Computed values

Calculations on CH3CHCH adsorbed on W(110) with rev-vdW-DF2 (remark: some starts fell apart, so it may be short-lived) yield a shortest adsorbate-to-substrate C–W bond distance of 2.21 Å, a shortest adsorbate-to-substrate H–W bond distance of 1.99 Å, a max. C-H bond length (adsorbate) of 1.17 Å and a longest C–C bond in the adsorbed species of 1.53 Å. Calculations on the initial uptake of MoOCl4 after the inhibitor butylphosphonic acid (100 Pa; a full layer wherever it stays) on bare TiN(100) versus amorphous SiO2 with 4.1 OH per nm² (precursor pressure of 10 Pa) with transition-state theory on optB88-vdW//r2SCAN+rVV10 (no better than guessing on published processes) (remark: r2SCAN+rVV10 missed its lab check on sticking probabilities; first steps on ideal surfaces, not a film's selectivity; one patch of a glass that a learned potential made; the slab has a lower form; this approach missed its lab check on selectivity; uptake on SiO2 is rough; uptake on TiN(100) is rough) yield a lg of the uptake rate on TiN(100) relative to that on SiO2, at 250 °C of -48.7, a lg of the uptake rate on TiN(100) relative to that on SiO2, at 400 °C of -38.3 and a lg of the uptake rate on TiN(100) relative to that on SiO2, at 550 °C of -31.6. With DFT (PBEsol), we obtain for Pd2Be (I4/mmm) an a of 2.7384 Å and a unit-cell parameter c of 9.7072 Å. In experiments on Pd2Be (I4/mmm), a = 2.75, c = 9.715 Å (295 K, powder X-ray diffraction). Calculations on SiH(CH3)3 adsorbed on Cu(111) with r2SCAN+rVV10//rev-vdW-DF2 (remark: the same calculation in rev-vdW-DF2 missed its lab check) yield an energy of adsorption (negative = exothermic) of -0.70 eV and an E_form (ref. CH4(g), SiH4(g), H2(g)) of 0.04 eV. With hybrid DFT (HSE06), we obtain for H_i in a-InGaZnO4 (remark: a learned potential made the glass; not checked against measurements) a σ over sites of the lowest single-hop barrier, proton hopping to another O, charge +1 of 0.25 eV. Calculations on the reaction [C5H7O2]* + Ru(PhEt)(Et-chd) → [C5H7O2]Ru(PhEt)* + Et-chd (Ru(PhEt)(Et-chd) = (1-ethyl-1,4-cyclohexadiene)(ethylbenzene)ruthenium) at a full inhibitor layer of acetylacetone (enol) (bound by Hacac → C5H7O2* + ½ H2; 3.4 per nm²) on clean TiN(100) (surface cell area 1.78 nm², p = 10 Pa) with transition-state theory on r2SCAN+rVV10 (remark: not checked against measurements; from a constrained structure, not a true saddle; with estimated vibrations) yield an Arrhenius parameter Ea for the rate constant from the adsorbed state at 250 °C of 5.14 eV, a log₁₀ of the Arrhenius prefactor for the surface reaction starting from the adsorbed state, in s⁻¹, at 250 °C of 13.9, a log k (base 10, k in s⁻¹) for the surface reaction from the adsorbed state at 250 °C of -35.6 and a log10 of the reactive sticking coefficient at 250 °C of -49.0. With harmonic transition-state theory on RPBE//rev-vdW-DF2, we obtain for the reaction Ru(Me-amd)* → Ru* + Me-amd* on Ru(10-11) (Me-amd: N,N'-dimethylacetamidinate) a log10 k_fwd (s⁻¹) at 200 °C of 13.0, a log10 k_fwd (s⁻¹) at 300 °C of 13.1, a log10 k_fwd (s⁻¹) at 400 °C of 13.1 and a log10 of the reverse rate constant in s⁻¹ at 300 °C, per site at unit coverages of 8.9. With r2SCAN+rVV10//rev-vdW-DF2, we obtain for solid Mo(C6H9)(C5H5)(CO)2 (C6H9 has SMILES C1=CCCC[CH-]1) (molecular crystal, SG P21/c, 4 f.u./primitive cell, hypothetical packing modeled on the Cr analog) (remark: the same calculation in rev-vdW-DF2 missed its lab check on differences between like compounds) a ΔE_sub (static, no vibrations) of 113.3 kJ mol⁻¹ and a ΔH_subl at 298 K (est., static energy less 2RT) of 108.4 kJ mol⁻¹. Calculations on a single gas-phase pair of neutral F and Zr atoms (ΔE = E_pair − ΣE_atom, lowest electronic state identified) with scalar-relativistic CCSD(T) (remark: not checked against measurements) yield a V(r = 0.7 Å) of 239.9 eV, a V(r = 0.8 Å) of 136.1 eV, a V(r = 0.9 Å) of 78.69 eV, a V(r = 1 Å) of 46.11 eV, a V(r = 1.1 Å) of 26.29 eV and a V(r = 1.2 Å) of 13.72 eV. With PBE0-D3(BJ), we obtain for the gas-phase reaction MoCpEt(CO)3 + NH3 → MoEt(NH2)(CO)3 + CpH (remark: not checked against measurements; the saddle lies below the separated products; the barrier from the reactants' complex may be much higher) a one-step barrier height in enthalpy at 298 K with respect to the free reactants of 174.3 kJ mol⁻¹ and a S(TS) − ΣS(separated reactants) at 298 K and 1 bar, one step of -149 J/(mol K). Calculations on gaseous SiH(NiPr2) (name: (diisopropylamido)hydridosilicon) with binary-encounter-Bethe (BEB) theory on Hartree-Fock orbitals with an ωB97M-V threshold (remark: not checked against measurements) yield an electron-impact TICS at 70 eV of 21.5 Å², an electron-impact TICS at 100 eV of 20.8 Å², an electron-impact TICS at 200 eV of 16.3 Å², an electron-impact TICS at 500 eV of 9.44 Å² and an electron-impact TICS at 1000 eV of 5.69 Å². Calculations on bis(cyclopentadienyl)cobalt adsorbed on amorphous SiO2 with 4.1 OH per nm² (1.45 nm² cell) with r2SCAN+rVV10 (remark: one patch of a glass that a learned potential made; the slab has a lower form) yield a change in the cell's dipole moment on adsorption (positive if its positive end points outward) of 0.08 e Å, a ZPVE contribution to the adsorption energy of 0.06 eV and an entropy of adsorption in the harmonic approximation at 250 °C and 1 bar of -173 J/(mol K). Calculations on gaseous TiCl3I (name: trichloroiodotitanium) with r2SCAN-D4//ωB97X-D3(BJ) (remark: not checked against measurements) yield an adiabatic ionisation potential (AIP) of 9.71 eV and an adiabatic electron affinity (AEA) of 2.56 eV. Calculations on the B step edge (close-packed, triangular microfacet) on the (111) face of Rh (Fm-3m) (non-reconstructed, one atomic layer in height) with DFT (PBEsol) (remark: not checked against measurements; not resolved from the numerical error) yield a step-step repulsion strength A (energy per length A/w² at step spacing w) of 191 meV Å. With DD-PBE0, we obtain for self-trapped holes (a peroxide at charge +2) in amorphous In-Ga-Zn oxide (In:Ga:Zn = 2:3:1) (on atoms within a few Å of an O site at the top of the valence band, originally bonded to Ga at 1.79 Å, In at 2.06 Å) (remark: a learned potential made the glass; not checked against measurements, and a related check on crystals missed; one site in one model) a transition level (0/2+) below Ec of 1.88 eV and a transition level (0/2+) above Ev of 1.80 eV. With DFT (PBEsol), we obtain for wurtzite Al0.75Sc0.25N with Ga on 8.33% of the cation sites ((0001) film at +3% biaxial strain, one quasi-random Al32Sc12Ga4N48 cell, lowest unconstrained path found for polarization reversal in 48 formula units) (remark: not checked against measurements) a barrier height for polarization switching of 51.2 meV per formula unit. With DFT (r2SCAN), we obtain for the rutile TiO2 (301)[010] symmetric tilt grain boundary (remark: not checked against measurements; may depend on the cell's size) a work of separation, W_sep of 2.08 J/m2. With detailed balance with unit sticking on rev-vdW-DF2, we obtain for adsorbed N2 on Al/Sc-terminated Al3Sc(111) (remark: this method missed its lab check on binding energies) a log10 k_des (s⁻¹) at 200 °C of 7.7, a log10 k_des (s⁻¹) at 300 °C of 9.3 and a log10 k_des (s⁻¹) at 400 °C of 10.4. Calculations on rutile-structured TiO2 with Ti-site Zr substitution (1 in 8 f.u.) ((001) epitaxial film at a biaxial misfit strain of 0%, C2/m phase) with DFT-LDA (remark: not checked against measurements) yield a strain energy E_strain relative to the zero-stress cell of 0.0 meV per formula unit and a mean in-plane stress (positive for tension) of 0.0 GPa. With r2SCAN + Boltzmann transport with electron-phonon scattering, we obtain for HfRh3 (Pm-3m) (remark: this method missed its lab check on Hall coefficients for a constant mean free path) an ordinary Hall coefficient R0 in the weak-field limit at 295 K (negative for electron-like carriers) of 2.61 ×10⁻¹⁰ m³/C and a phonon-limited μH(295 K) of 23 cm2/V·s. Calculations on a Zn vacancy complexed with N replacing O (VZn–NO) in B4 ZnO (charge -2, spin 1/2, about Cs symmetry, nucleus: Zn with 1 N at 1.90 Å and 3 O at 1.98 to 2.03 Å, 1.9 Å from the atom with the most spin, mean of 2 alike) with PBEsol on HSE06 geometries (remark: the isotropic part lacks core polarization) yield an isotropic part of the zinc-67 hyperfine coupling of -29.0 MHz and a ⁶⁷Zn dipolar hyperfine coupling T (A∥ = a_iso + 2T) of -3.24 MHz. Calculations on gaseous InCl3(NMe3) (name: trichloro(trimethylamine)indium) with B2GP-PLYP-D3(BJ)//ωB97X-D3(BJ) (remark: not checked against measurements) yield a vertical IE of 10.77 eV, a first adiabatic ionization energy (cation fragmented but still loosely held together) of 9.01 eV, an adiabatic electron affinity (AEA) of 1.28 eV and a VDE (anion) of 2.48 eV. Calculations on an O atom (bonded to 1 In and 3 Zn; 2.99 Å from the defect) at interstitial H (charge -1; as a hydroxyl; nearest metals Zn at 2.5 Å, Zn at 2.5 Å, Zn at 2.6 Å, Zn at 2.6 Å and In at 2.7 Å) in amorphous In-Zn oxide (In:Zn = 1:2) with DFT (r2SCAN) (remark: such values missed their lab check; a learned potential made the glass; it may ionize in a larger cell; metals trap two of the electrons, and in HSE06 such forms are almost never as stable as charge +1) yield a ¹⁷O QCC (C_Q) of -1.61 MHz and a quadrupolar asymmetry parameter ηQ of 0.61. Calculations on gaseous Hf(iPr)Cl3 (name: trichloro(isopropyl)hafnium) with ωB97M-V//ωB97X-D3(BJ) yield an energy change on structural relaxation of the cation after vertical ionization of -0.78 eV and a ΔE_relax (anion, neutral geometry → anion geometry) of -0.61 eV. With transition-state theory on RPBE, we obtain for a single Ru adatom at an A step (with a square microfacet) of Co(0001) (remark: the same calculation in r2SCAN+rVV10 missed its lab check on barriers; the prefactor is assumed, and may be tenfold off) a step-edge exchange rate per path for adatom descent at 25 °C of 5.9e+09 s⁻¹, a step-edge exchange rate per path for adatom descent at 100 °C of 1.9e+10 s⁻¹ and a step-edge exchange rate per path for adatom descent at 250 °C of 7.1e+10 s⁻¹. Calculations on the reaction O-H* + Hf(OiPr)4 → O-Hf(OiPr)3* + iPrOH (Hf(OiPr)4 = tetraisopropoxohafnium) on amorphous Al2O3 surface with an OH density of 7.2 nm⁻² (surface cell area 2.22 nm², p = 10 Pa) with transition-state theory on rev-vdW-DF2//r2SCAN+rVV10 (remark: this method missed its lab check on sticking probabilities; a higher saddle may lie on the way; an upper limit; includes a surface proton's move; no saddle was found; one patch of a glass that a learned potential made; the slab has a lower form) yield a log₁₀ of the net reaction rate per surface site (s⁻¹) at 150 °C, side reactions ignored of 4.1, a log₁₀ of the net reaction rate per surface site (s⁻¹) at 250 °C, side reactions ignored of 4.1, a log₁₀ of the net reaction rate per surface site (s⁻¹) at 350 °C, side reactions ignored of 4.0 and a log₁₀ of the net reaction rate per surface site (s⁻¹) at 450 °C, side reactions ignored of 4.0. Calculations on an O atom (bonded to 2 In and 2 Ga at 1.90 to 2.45 Å) in amorphous In-Ga oxide (In:Ga = 1:1) (defect-free, quenched sample 2) with DFT (r2SCAN) (remark: such values missed their lab check; a learned potential made the glass) yield a ¹⁷O QCC (C_Q) of -3.11 MHz and a quadrupolar asymmetry parameter ηQ of 0.58. Calculations on the reaction O-H* + HfCpCl3 → O-HfCl3* + CpH (HfCpCl3 = trichloro(cyclopentadienyl)hafnium) on amorphous HfO2 surface with an OH density of 6.7 nm⁻² (surface cell area 1.19 nm², p = 10 Pa) with transition-state theory on HSE06-D3(BJ)//r2SCAN+rVV10 (remark: r2SCAN+rVV10 missed its lab check on sticking probabilities; one patch of a glass that a learned potential made) yield a log₁₀ of the net reaction rate per surface site (s⁻¹) at 150 °C, side reactions ignored of 0.5, a log₁₀ of the net reaction rate per surface site (s⁻¹) at 250 °C, side reactions ignored of 2.9, a log₁₀ of the net reaction rate per surface site (s⁻¹) at 350 °C, side reactions ignored of 3.9 and a log₁₀ of the net reaction rate per surface site (s⁻¹) at 450 °C, side reactions ignored of 4.0. Calculations on the aqueous cleavage of the Si-O bond of Si(OH)3-OAl(OH)3⁻ (a cluster model of a silicate of Al) by HF2⁻ (extra explicit waters: 3, etchant: 1 M, mechanism: associative) with r2SCAN-D4/SMD//B3LYP-D4 (remark: this method missed its lab check; continuum solvation is poor at so high a charge; includes the metal's uptake of water; the metal may hold too few waters; forms with a further bridge, which can be much lower, were left out) yield a Gibbs free energy change from the separated reactants to the product complex at 25 °C of 2.6 kJ mol⁻¹. With r2SCAN+rVV10//rev-vdW-DF2, we obtain for cyclo[C(CH2CH3)(SiCl)CHCHCHCH]* → EtCp* + SiCl* on Si-terminated NiSi2(111) (remark: not checked against measurements) a reaction energy with each species adsorbed separately of 0.29 eV. Calculations on As at a substitutional site complexed with Al at a substitutional site (AsC–AlC) in C (Fd-3m) (charge-state-specific ground-state geometry) with DFT (r2SCAN) (remark: the pair may not be bound) yield a lowest eigenvalue of the elastic dipole tensor in charge state 0 (positive for lattice expansion) of 45.4 eV, a median of the three elastic dipole tensor eigenvalues for the defect with charge 0 (positive when the crystal tends to expand) of 63.7 eV and a largest principal value of the elastic dipole tensor in charge state 0 (positive for lattice expansion) of 63.7 eV. Calculations on CNH_ads → NH_ads + C_ads on Ni2Si(100) (δ phase, Ni surface termination, Miller indices for b < a < c) with rev-vdW-DF2 yield a carbon-nitrogen distance in the activated complex (bond being broken) of 2.12 Å, a transition-state imaginary-mode wavenumber with immobile slab atoms, sign dropped of 282 cm-1, a q_Bader(ads) at the TS of -1.81 e and a ZPE correction to Ea,fwd of -0.07 eV.